Calculated properties

## InGaS3 (C2/m)
GGA-PBE results
electron effective mass m*: 0.12 m_e

## Cu2SSe (P-6m2)
GGA-PBEsol results
N(E) within ~0.2 eV of EF: 0.665 states/eV per atom
mean Fermi speed: 4.773 10⁵ m/s
stiffness matrix element C11: 146.2 GPa
stiffness matrix element C12: 104.4 GPa
stiffness matrix element C13: 95.67 GPa
stiffness matrix element C33: 146.3 GPa

## InTe (P63/mmc)
r2SCAN+rVV10 results
calculated minimum direct energy gap: 0.791 eV
expt.: InTe (P63/mmc): band gap 1.8 eV (film, 2 layers, scanning tunnelling spectroscopy)

## VCrCl6, 2D form, uniaxial strain εyy = +0.5%, y in-plane and ⊥ shortest lattice vector
GGA-PBE results
magnetic moment: 0.6 μB/atom

## SrAg4CTe (R3m)
PET-MAD-S 1.6 (machine-learned potential) results
remark: without LO-TO splitting
top zone-centre optical mode: 400 1/cm

## Pb3S2Se (P-3m1), +1.5% [0001] uniaxial strain
GGA-PBEsol results
ΔE vs. the undeformed cell: 0.948 meV atom⁻¹
longitudinal stress in uniaxial tension (+) or compression (−): 0.786 GPa

## C (Fd-3m), +3% biaxial strain in the (110) plane
AIREBO (force field) results
ΔE vs. the undeformed cell: 39.03 meV atom⁻¹
mean in-plane stress σ∥ (positive = tensile): 34.14 GPa

## ordered Ga0.5Al1.5O3 (R3)
GGA-PBEsol results
V/N: 9 Å³/atom